Computed values

RPBE predicts that Pt3Sn/Ru/Pt(111) under −1.2% strain at 100 °C has a center of the d band of -2.68 eV, a lowest energy of exchange with the subsurface layer of 0.77 eV and an adsorption energy of CO of -0.749 eV. PBE predicts that ZrCuAs2 (P4/nmm) has a volume of 17.2 A^3/atom. r²SCAN predicts that Mg4Ti3C2 (R-3m, rhombohedral) has a volume of 16.4 A^3/atom. LDA predicts that (2/3 ML H + 1/3 ML I)/Si(111) under an applied strain of −1% has a grafting energy of -0.282 eV per site, an IE of 4.99 eV and an E_ea of 4.61 eV. r²SCAN+rVV10 predicts that PbIBr (Pnma, orthorhombic) has a ρ of 6.81 g/cm^3, an energy relative to competing phases of -2 meV per atom and an E_coh of 2.91 eV atom⁻¹. r²SCAN predicts that Sr2MnNbO6 (I4/m, tetragonal) has a calculated electronic band gap of 0.50 eV. r²SCAN with spin-orbit coupling, ΔSCF scaled to measurement predicts that Na3ScBr6 (P21/c, monoclinic) has a position of the A absorption band of Bi³⁺ of 3.20 eV. r²SCAN predicts that RaAl2Ge2 (I4/mmm, tetragonal) has a ρ of 5.70 g/cm^3, an energy relative to competing phases of -106 meV per atom, an E_coh of 3.72 eV atom⁻¹ and a density of states at the Fermi energy of 0.20 per eV per atom. r²SCAN gives the (0001) face of CaLu2Cu3Si3 (P-6m2, hexagonal) a surface energy σ of 1.18 J/m². r²SCAN+D4 predicts that the (001) face of YGeCl5 (C2/m, monoclinic) has an IP of 6.54 eV. r²SCAN gives GaN: GaN with 1 Mg, 2 O and 1 H added, and 1 N removed, in charge state −2, structure cdf3bb an energy change from the start of -3.11 eV. learned potential, on a structure that it relaxed and DFT didn't predicts that the (110) surface of Co2MnGe (Fm-3m) has a H adsorption energy from a machine-learned potential (geometry optimized with that potential, not DFT) of -0.90 eV, a N adsorption energy from a machine-learned potential (geometry optimized with that potential, not DFT) of -0.80 eV and an adsorption energy of H relative to that of N from a machine-learned potential, on a structure relaxed with that potential rather than DFT of -0.09 eV. r²SCAN predicts that LuYTi4Ge2 (Amm2, orthorhombic) has a ρ of 6.32 g/cm^3, an energy relative to competing phases of 12 meV per atom and an E_coh of 4.96 eV atom⁻¹. PBE gives CaYNi4 (F-43m, cubic) a volume of 15.4 A^3/atom. r²SCAN+rVV10 gives the (011) face of ThSe2 (Pnma, orthorhombic) a surface energy σ of 0.72 J/m². r²SCAN gives the (11-20) face of La2ZnTiO6 (R-3, rhombohedral) a surface energy σ of 1.12 J/m². r²SCAN+rVV10 predicts that SbTe3 (C2) has a magnetization M of 0.00 Bohr magnetons per atom. PBE predicts that BaCaSi (P4/nmm, tetragonal) has a ΔE_f of -0.43 eV atom⁻¹. r²SCAN with spin-orbit coupling gives TlSbO2 (C2/m, monoclinic) a r²SCAN spin-splitting energy ΔE at the VBM of 0.000 meV, a Rashba spin-orbit coupling strength at the top of the valence band in r2SCAN of 0.00 eV Å, a r²SCAN spin-splitting energy ΔE at the CBM of 0.000 meV, a Rashba parameter at the conduction band minimum (r2SCAN) of 0.00 eV Å and a valley splitting at the valence band maximum (r2SCAN) of 0.000 meV. r²SCAN+rVV10 predicts that LuOI (P4/nmm, tetragonal) has a volume of 22.5 A^3/atom. As measured, LuOI (P4/nmm) has a volume of 22.80 Å³/atom (293 K, diffraction). r²SCAN+rVV10 predicts that MoO3 (Ima2, orthorhombic) has a volume of 13.4 A^3/atom. Experiment gives MoO3 (Pnma) a volume of 12.69 Å³/atom (diffraction). r²SCAN gives the (001) face of ZrP2 (Pnma, orthorhombic) a surface energy σ of 1.36 J/m². r²SCAN predicts that a 4H-SiC crystal grown at 1200 °C (anion share 1) with Al incorporated at 10^17.9 cm⁻³ (remark: an upper limit) has a common logarithm of the compensating charge per cubic centimetre of 12. r²SCAN predicts that SnO (I41/a, tetragonal) has a magnetization M of 0.00 Bohr magnetons per atom.